crystal, space group, system, functional, remark, result, measured
trigonal WMoS3Se, P3m1, (0001)-plane biaxial strain: -0.75%, HSE06@PBE, -, calculated lowest direct band-gap energy E_dir 1.947 eV, -
tetragonal HfGeN2, P4/mmm, -, RPBE, -, electronic density of states near the Fermi level (within about 0.2 eV) 0.350 states/eV per atom; ⟨vF⟩ 6.884 10⁵ m/s, -
fluorite-type GeO2, -, -, RPBE, doubtful: it includes the strain energy of another functional's geometry, energy difference ΔE with respect to the Pccn phase 727.8 meV/atom, -
cubic Ca3NCl3, Pm-3m, external pressure of 1 GPa, PBE+D3(BJ), -, cell volume per atom 21.4 Å3/atom, -
cubic CsPbBr3, Pm-3m, +3.6% shear strain between [001] and [110], DFT-PBEsol, -, average nearest-neighbor distance ⟨dNN⟩ 3.172 angstrom; distance from cesium to the closest atom in its first coordination shell 4.103 angstrom; longest Cs bond length in the first coordination shell 4.209 angstrom, -
cubic Mg4TiN4, P-43m, -, DFT-PBE, -, hole effective mass mh* harmonically averaged over directions 1.243 m₀; arithmetic mean of the Voigt and Reuss shear moduli 77.95 GPa; E_VRH 194.1 GPa; second-order elastic constant C11 241.9 GPa; second-order elastic constant C12 69.38 GPa, -
zincblende SnC, F-43m, -, DFT (r2SCAN), -, energy difference ΔE with respect to the P63mc phase 1.61 meV/atom, -
orthorhombic ThAu, Cmcm, -, MACE-MPA-0 (machine-learned potential), -, cell volume per atom 26.4 Å3/atom, -
tetragonal NbW, I41/amd, -, DFT (LDA), -, DOS at EF 0.646 states/eV per atom, -
monoclinic HgZnGaAs2, P2/m, -, DFT-PBE, -, mean Hg-site bond distance (CN = 8) 3.302 angstrom, -
monoclinic ZrS2, P21/c, -, DFT-PBEsol, -, cell volume per atom 19.9 Å3/atom, -
hexagonal WMoTe4, P-6m2, -, DFT-PBE, -, CBM effective mass 0.47 m₀, -
tetragonal Mn2Sb, P4/nmm, "+3% uniaxial strain along [001], other dimensions held", DFT-PBE, -, net magnetization 0.00 μB/atom, "unstrained Mn2Sb (P4/nmm): saturation moment per atom 0.627 μB (0 K, absolute saturation)"
rhombohedral B6N5Sb, R32, -, rev-vdW-DF2, -, hole effective mass mh* harmonically averaged over directions 0.318 m₀, -
tetragonal LaScAl2O6, P4/mmm, -, RPBE, -, E_form -2.87 eV atom⁻¹, -
zincblende SiGe, F-43m, -, DFT-PBEsol, -, B0 81 GPa, -
α-quartz SiO2, P3221, -, DFT-PBEsol, -, length of lattice vector a 4.950 angstrom; cell parameter along the c axis 5.442 angstrom; density 2.592 g/cc; average nearest-neighbor distance ⟨dNN⟩ 1.619 angstrom, "a = 4.913, c = 5.405 Å (α-quartz), density 2.65 g/cm³ (β-quartz (low-temperature form, trigonal), 293 K)"
hexagonal V6CoCu, P-6m2, -, WC, -, calculated energy band gap 0.00 eV, -
orthorhombic ZrTiSi2, Pmn21, (001)-plane biaxial strain: +1%, DFT (LDA), -, electronic density of states near the Fermi level (within about 0.2 eV) 0.292 states/eV per atom, -
Co2NiAl4, Cm, -, DFT (r2SCAN), -, electronic density of states near the Fermi level (within about 0.2 eV) 0.367 states/eV per atom; spin polarization around the Fermi energy -23.86 %; max. atomic spin moment ms 0.909 μ_B, -
trigonal Ta2NbCrN4, P3m1, -, DFT-PBE, -, cell volume per atom 12.5 Å3/atom, -
Ti3Nb, Amm2, -, DFT-PBE, -, E_form 0.05 eV atom⁻¹, -
LiCl, Pm-3m, -, PBE0, -, calculated energy band gap 6.53 eV, LiCl (Fm-3m): band gap 9.4 eV
triclinic Ga5Al3P4As4, P1, keeping the In5Al3P4As4 lattice, DFT-PBEsol, -, lowest optical-branch frequency at the BZ center (negative for an imaginary mode) 66.67 cm^-1, -
rhombohedral TiNb, R-3m, -, DFT-PBEsol, -, E_form 0.18 eV atom⁻¹, -
rhombohedral Pt2Si3C3Sn2, R3m, -, DFT (r2SCAN), -, electronic density of states near the Fermi level (within about 0.2 eV) 0.196 states/eV per atom, -
rhombohedral Ag2TaNbO6, R-3, -, DFT-PBEsol, -, density 8.144 g/cc; average nearest-neighbor distance ⟨dNN⟩ 2.063 angstrom; length of lattice vector a 5.470 angstrom; cell parameter along the c axis 13.82 angstrom; mean Ag-site bond distance (CN = 3) 2.353 angstrom, -
alpha-Si3N4, -, -, PET-OMAD-S+D3(BJ) (machine-learned potential), -, cell volume per atom 10.4 Å3/atom, volume 10.49 Å³/atom (diffraction)
tetragonal Fe2Co3Ag3, P4mm, -, DFT (r2SCAN), -, calculated energy band gap 0.00 eV, -
rock-salt SnSe, Fm-3m, +1% biaxial strain in the (001) plane, DFT-PBEsol, -, density 6.144 g/cc; average nearest-neighbor distance ⟨dNN⟩ 2.967 angstrom; distance from tin to the closest atom in its first coordination shell 2.967 angstrom; longest Sn bond length in the first coordination shell 3.001 angstrom; lattice strain perpendicular to the (001) planes -0.143 %, "unstrained SnSe (orthorhombic, Pnma): density 6.18 g/cm³"
orthorhombic Ti2NbVO8, Immm, -, PBE+rVV10L, -, net magnetization 0.17 μB/atom, -
Hf2ZrNb2N5, Immm, -, DFT-PBE, -, cell volume per atom 11.4 Å3/atom, -